Simulation summary

optB86b-vdW predicts that LiSnN in P63mc has a ΔE_f of -0.29 eV/atom.
r2SCAN predicts that Bi2O3 in R32 has a volume per atom of 18.8 Å^3/atom. As measured, Bi2O3 (P-421c) has a volume of 16.91 Å³/atom (diffraction).
r2SCAN gives monoclinic Ga2HgTe4 in Pc, #7 a calculated bandgap of 1.22 eV.
PBEsol gives cubic Ti3Te in Pm-3m, #221 a volume per atom of 17.0 Å^3/atom.
RPBE against the same structure predicts that B1 HfN (compare: structure) has an E − E_ref (RPBE, ref: lower-energy structure in the trial report) of 24 meV per atom.
an independent-particle absorption spectrum (r2SCAN+rVV10, shifted to HSE06's gap) gives SeO2 in P42/mbc (gap: HSE06, wavelength: 589, thickness: 500) a calculated optical absorption edge minus bandgap of 0.28 eV, a real part of the complex refractive index at 589 nm of 2.03 and a Δn at 589 nm of 0.104. Experiment gives it a refractive index of 1.76 (at 589 nm) and a size of the birefringence of 0.03 (at 589 nm).
r2SCAN gives orthorhombic ThSbAs in Pnma, #62 a calculated density of 8.77 g/cm³, an energy relative to the most stable decomposition products of 103 meV per atom, a cohesive energy of the solid of 4.82 eV/atom and a density of states at the Fermi energy of 0.10 per eV per atom.
r2SCAN+rVV10 gives tetragonal SrCsF3 in I4/mcm, #140 a calculated density of 4.39 g/cm³, an energy relative to the most stable decomposition products of 20 meV per atom and a cohesive energy of the solid of 4.79 eV/atom.
r2SCAN+rVV10 gives BiSBr in P4/nmm a m_e* of 0.20 m₀.
r2SCAN gives Li2Mg2In in R-3m a ΔE_f of -0.21 eV/atom.
r2SCAN predicts that BaUO2Br5F in P1 has a ΔE_f of -2.19 eV/atom.
HSE06 gives CdCl2-type NiI2 in R-3m, #166 a calculated lowest direct bandgap of 2.52 eV. When NiI2 (P-3m1) is measured, the band gap is 1.65 eV (film, 1 layer, 5 K, scanning tunnelling spectroscopy).